Computed values

MgSr₅Se₅S (space group Cm) by GW (G0W0@r2SCAN) -> theoretical bandgap energy 3.8 eV
ScBa₂O₃F (space group P4/nmm), -2.4% uniaxial strain along [001], other dimensions held by HSEsol -> theoretical bandgap energy 5.1 eV
HfOSe (space group P4/nmm) by r²SCAN -> theoretical bandgap energy 1.4 eV
Au₂MgCaSi (space group I4̄m2), on the lattice of CaMgAu2Al by HSEsol -> theoretical bandgap energy 0.0 eV
Al₂RhRu₂Ti (space group Cmmm), +1.2% uniaxial strain along [010] by r²SCAN -> theoretical bandgap energy 0.0 eV
GeSi₆C (space group P3m1), on the lattice of SnSi6C by HSE -> theoretical bandgap energy 0.0 eV
Cu₂PtNb (space group P4/mmm) by AM05+SOC -> theoretical bandgap energy 0.0 eV
W₃Ta₂Hf (space group Cmm2), on the lattice of TiTa2W3 by HISS+SOC -> theoretical bandgap energy 0.0 eV
BaSrFe2N6 (space group Fm-3m) by HSE -> theoretical bandgap energy 0.0 eV
T′-phase lanthanum copper oxide, +3% biaxial strain in the (110) plane, other dimensions held by HISS -> theoretical bandgap energy 0.0 eV
ZnSiO₃ (zinc metasilicate) (space group C2/m) by Hartree-Fock -> theoretical bandgap energy 14.2 eV
Zn3WN4 (space group I-42m) by HISS -> theoretical bandgap energy 4.0 eV; vs lab value: Zn3WN4 (Pmn21): band gap = 4.0 eV (powder, diffuse reflectance)